Calculated properties

monoclinic Li$_{3}$Ni$_{4}$CrO$_{8}$ (No. 12) by r2SCAN => largest atomic moment 2.11 μB, magnetisation 0.42 T, size of the spin polarisation at Fermi level 100 %, lead of parallel spins over the best other order -52 meV per magnetic atom
trigonal EuZn$_{2}$Sb$_{2}$ (No. 164) by r2SCAN+rVV10 (remark: the magnetic order is undecided) => largest atomic moment 6.88 μB, magnetisation 0.63 T, size of the spin polarisation at Fermi level 80 %, lead of parallel spins over the best other order 1 meV per magnetic atom; vs measured: saturation moment per atom = 1.318 μB (trigonal, single crystal, in a saturating field, 1.72 K, SQUID magnetisation)
orthorhombic BaCr$_{2}$O$_{4}$ (No. 59) by HSE06 => largest atomic moment 2.44 μB, magnetisation 0.00 T, lead of parallel spins over the best other order -26 meV per magnetic atom
orthorhombic Ba$_{3}$La$_{3}$Cu$_{6}$O$_{14}$ (No. 42) by r2SCAN+rVV10 (remark: the magnetic order is undecided) => largest atomic moment 0.50 μB, magnetisation 0.00 T, size of the spin polarisation at Fermi level 0.00 %, lead of parallel spins over the best other order -57 meV per magnetic atom
4H-niobium diselenide (No. 187) by r2SCAN+rVV10 (remark: the magnetic order is undecided) => largest atomic moment 0.55 μB, magnetisation 0.15 T, size of the spin polarisation at Fermi level 64 %, lead of parallel spins over the best other order 2 meV per magnetic atom
monoclinic Mg$_{8}$NiSc$_{15}$O$_{32}$ (No. 12) by PBE0 (remark: the magnetic order is undecided) => largest atomic moment 0.90 μB, magnetisation 0.02 T
cubic Fe$_{2}$AlGe (No. 225) by r2SCAN => largest atomic moment 1.16 μB, magnetisation 0.00 T, size of the spin polarisation at Fermi level 0.00 %, lead of parallel spins over the best other order -15 meV per magnetic atom
trigonal CoCuSb$_{2}$ (No. 164) by r2SCAN (remark: the magnetic order is undecided) => largest atomic moment 0.27 μB, magnetisation 0.05 T, size of the spin polarisation at Fermi level 19 %, lead of parallel spins over the best other order 2 meV per magnetic atom
orthorhombic Gd$_{7}$Ni$_{2}$Te$_{2}$ (No. 44) by r2SCAN+rVV10 (remark: the magnetic order is undecided) => largest atomic moment 7.53 μB, magnetisation 2.16 T, size of the spin polarisation at Fermi level 5 %, lead of parallel spins over the best other order 3 meV per magnetic atom
triclinic Y$_{3}$Pd(PO$_{4}$)$_{4}$ (No. 1) by r2SCAN (remark: the magnetic order is undecided) => largest atomic moment 0.59 μB, magnetisation 0.04 T, lead of parallel spins over the best other order 0.0 meV per magnetic atom
WGa26As27 (F-43m) by r2SCAN (remark: the magnetic order is undecided) => largest atomic moment 0.55 μB, magnetisation 0.01 T, lead of parallel spins over the best other order -1 meV per magnetic atom
tetragonal ZrMn$_{4}$Ni$_{15}$ (No. 123) by r2SCAN (remark: the magnetic order is undecided) => largest atomic moment 3.61 μB, magnetisation 1.12 T, size of the spin polarisation at Fermi level 38 %, lead of parallel spins over the best other order 2 meV per magnetic atom
tetragonal Ta$_{4}$C$_{5}$ (No. 87) by r2SCAN (remark: the magnetic order is undecided) => largest atomic moment 0.23 μB, magnetisation 0.00 T, size of the spin polarisation at Fermi level 0.00 %, lead of parallel spins over the best other order -3.6 meV per magnetic atom
Cs2Pd2Hg (R-3m) by r2SCAN (remark: the magnetic order is undecided) => largest atomic moment 0.01 μB, magnetisation 0.02 T, size of the spin polarisation at Fermi level 5 %
orthorhombic ZrSb (No. 63) by r2SCAN (remark: the magnetic order is undecided) => largest atomic moment 0.08 μB, magnetisation 0.03 T, size of the spin polarisation at Fermi level 29 %, lead of parallel spins over the best other order 0.0 meV per magnetic atom
Cu2MoO4(SeO3) (P21/c) by r2SCAN+U+rVV10 => largest atomic moment 0.73 μB, magnetisation 0.00 T, lead of parallel spins over the best other order -7 meV per magnetic atom
tetragonal La$_{2}$Sc$_{2}$Si$_{2}$O (No. 139) by r2SCAN => largest atomic moment 0.18 μB, magnetisation 0.13 T, size of the spin polarisation at Fermi level 38 %
tetragonal Fe$_{3}$Ni$_{12}$Ge (No. 123) by r2SCAN (remark: the magnetic order is undecided) => largest atomic moment 3.22 μB, magnetisation 1.13 T, size of the spin polarisation at Fermi level 54 %, lead of parallel spins over the best other order 3 meV per magnetic atom
orthorhombic Sn$_{11}$MoO$_{24}$ (No. 47) by r2SCAN => largest atomic moment 1.08 μB, magnetisation 0.00 T, lead of parallel spins over the best other order -5 meV per magnetic atom
tetragonal Zr$_{2}$V$_{6}$Sb$_{9}$ (No. 129) by r2SCAN => largest atomic moment 1.74 μB, magnetisation 0.00 T, size of the spin polarisation at Fermi level 0.00 %
CsTi2OSe2 (P4/mmm) by r2SCAN => largest atomic moment 0.68 μB, magnetisation 0.00 T, size of the spin polarisation at Fermi level 0.00 %, lead of parallel spins over the best other order -32 meV per magnetic atom
monoclinic Ca$_{7}$Mg$_{4}$AuO$_{12}$ (No. 8) by PBE0 => largest atomic moment 0.49 μB, magnetisation 0.00 T, lead of parallel spins over the best other order -2 meV per magnetic atom
triclinic Cd$_{3}$Mo(H$_{2}$PO$_{3}$)$_{8}$·4H$_{2}$O (No. 1) by r2SCAN+rVV10 (remark: the magnetic order is undecided) => largest atomic moment 2.23 μB, magnetisation 0.07 T, lead of parallel spins over the best other order 0.0 meV per magnetic atom
rhombohedral BaGdO$_{3}$ (No. 167) by r2SCAN => largest atomic moment 6.64 μB, magnetisation 0.84 T, size of the spin polarisation at Fermi level 100 %, lead of parallel spins over the best other order 64 meV per magnetic atom